Formula, Space group, Case, Functional, Remark, Result, observed
inverse spinel MgFe2O4, Imma, at the r2SCAN+U geometry, CAM-B3LYP, -, computed Eg 5.80 eV, -
hcp Sc, P63/mmc, -, vdW-DF2, -, bulk elastic modulus 54 GPa, "bulk modulus 56.6 GPa (α, close-packed hexagonal, 300 K)"
half-Heusler DyNiSb, -, r2SCAN-optimized structure, TASK, 4f levels left out, computed minimum direct band gap 1.43 eV, -
AsI3, R-3, -, revPBE+D3, it relaxed far from the starting structure, cell parameter a 7.021 Å; c lattice constant 19.800 Å, "a = 7.209, c = 21.436 Å (diffraction)"